Calculated properties

r2SCAN+D3(BJ) gives C14H12F12I2N2 (P-1) (at 6 GPa) (remark: doubtful) an electron band mass of 4.92 m_e.
GGA-PBEsol gives AlBN2 (R3m, No. 160) an ε_s of 10.
PET-OMat-S (machine-learned potential) gives Al3Ga3Sb4As2 (P3m1, No. 156) a ΔH_f of -0.2 eV/atom.
PBEsol+DMFT gives MnBeSeTe (P3m1) (on the lattice of ZnBeSeTe) a calculated energy band gap of 0.3 eV.
r²SCAN gives FeCo4Si (C2/m, No. 12) (remark: doubtful: it includes the strain energy of another functional's geometry) a ΔH_f of -0.2 eV/atom.
r2SCAN+SOC predicts that Zr2RuGe2 (P4/mbm, No. 127) (+0.5% uniaxial deformation along [110]) has a density of states within about 0.2 eV of the Fermi energy of 0.311 states/eV per atom, a strain energy E_s of 0.346 meV per atom and a σ (uniaxial, tension positive) of 1.298 GPa.
GGA-PBEsol gives Ba3SiS (Imma, No. 74) a θ_D from the mean sound velocity of 156.8 K.
GGA-PBEsol gives Sc4Ag2LiAl (R-3m, No. 166) a K_0 of 73 GPa.
GGA-PBEsol predicts that Rb4K8SbAsBi2 (Imm2, No. 44) has a unit-cell parameter a of 6.203 angstrom, a b-axis length of 21.21 angstrom, a unit cell dimension c of 10.73 angstrom, a ρ of 2.985 g/cm³, a mean NN distance of 3.492 angstrom and a smallest first-neighbour distance of arsenic of 3.336 angstrom.
r²SCAN predicts that Y2InGa2As5 (I4mm, No. 107) has a calculated energy band gap of 0.0 eV.
r2SCAN+D3(BJ) predicts that BaAs2H8 (C2/m, No. 12) has a ΔH_f of 0.0 eV/atom.
r²SCAN gives palmierite-type Ba3Nb2O8 (R-3m) (+0.5% biaxial strain in the (0001) plane) an out-of-plane strain normal to (0001) of -0.336 %.
MACE-MPA-0+D3(BJ) (machine-learned potential) predicts that In2Al3PAs4 (Imm2, No. 44) has a ΔH_f of -0.3 eV/atom.
GGA-PBEsol predicts that HfCoNiSi3 (R3m, No. 160) has a volume of 14 A^3/atom.
r2SCAN+rVV10 gives Y2Sn3Si2 (C2/m) a ΔH_f of -0.4 eV/atom.
optPBE-vdW gives La5Nb2O12 (C2/m) (+2.25% uniaxial strain along [100]) a density of states within about 0.4 eV of the Fermi energy of 0.110 states/eV per atom.
MACE-MPA-0 (machine-learned potential) gives FeCo3Ni3 (R3m, No. 160) a lowest optical phonon frequency at Γ (imaginary shown as negative) of 63.36 cm⁻¹.
r²SCAN gives BaCa2Sn (Cmcm, No. 63) (+1.6% biaxial strain parallel to (001)) a d_max from Ca to its first coordination shell of 3.282 angstrom and an out-of-plane strain normal to (001) of -2.213 %.
DFT-LDA gives ZnHfF6 (P-31c, No. 163) a single-crystal elastic constant C13 of 53.23 GPa, a single-crystal elastic constant C33 of 124.0 GPa, a single-crystal elastic constant C44 of 45.74 GPa, a ν_H of 0.298, a polycrystalline P-wave velocity of 4.053 km/s and a polycrystalline transverse sound velocity of 2.175 km/s.
N12 gives Rb3CrSe4 (I-43m, No. 217) a ΔH_f of -0.7 eV/atom.
GGA-PBEsol predicts that Zn2SSe (P-4m2, No. 115) has a relative total energy (Cm phase taken as zero) of -3.88 meV per atom.
r²SCAN predicts that Sc2Ir3Sn2 (R3m, No. 160) has a unit-cell parameter a of 4.509 angstrom, a unit cell dimension c of 21.89 angstrom, a ρ of 11.69 g/cm³ and a mean NN distance of 2.721 angstrom.
GGA-PBEsol predicts that Ni8N (P42/mnm, No. 136) has a net spin moment of 0.3 μ_B/atom.
GGA-PBEsol gives Ca2Sb2O7 (P21) (remark: doubtful) an average high-frequency dielectric constant of 4.496 and an orientationally averaged refractive index in the long-wavelength limit of 2.120.
r²SCAN predicts that RuPd3Ge4 (Pm, No. 6) (+3% biaxial strain parallel to (001)) has a volume of 16 A^3/atom.
GGA-PBEsol predicts that SrSbVO5 (P-1, No. 2) (-3% biaxial strain parallel to (100)) has an electron band mass of 2.82 m_e.
DFT-LDA gives Pt5S8Se2 (P-3m1, No. 164) (1 GPa) a calculated energy band gap of 0.2 eV.
r²SCAN gives Mn3Si (Pm-3n, No. 223) a density of states within about 0.2 eV of the Fermi energy of 0.764 states/eV per atom, a spin polarisation in the vicinity of the Fermi level of 47.67 % and a maximum local spin moment of 1.775 Bohr magnetons. In experiments on Mn3Si (Fm-3m), the ordered moment is 1.72 μB (single crystal, for Mn, single-crystal neutron diffraction).
GGA-PBEsol predicts that In3GaAs2Sb2 (Amm2, No. 38) (+1% biaxial strain parallel to (010)) has a strain energy E_s of 1.746 meV per atom and a mean in-plane stress σ_∥ (positive = tensile) of 0.927 GPa.
GGA-PBEsol gives Cd6SnSiNF (F-43m) a lowest optical phonon frequency at Γ (imaginary shown as negative) of -85.27 cm⁻¹.
DFT-LDA gives MgSnPSb (I212121, No. 24) a hole effective mass (harmonic mean over directions) of 0.130 m_e.
rev-vdW-DF2 predicts that rhombohedral S (R-3) (at 1 GPa) has a calculated energy band gap of 1.7 eV. Experiment gives S (orthorhombic, Fddd) at ambient pressure a band gap of 2.6 eV.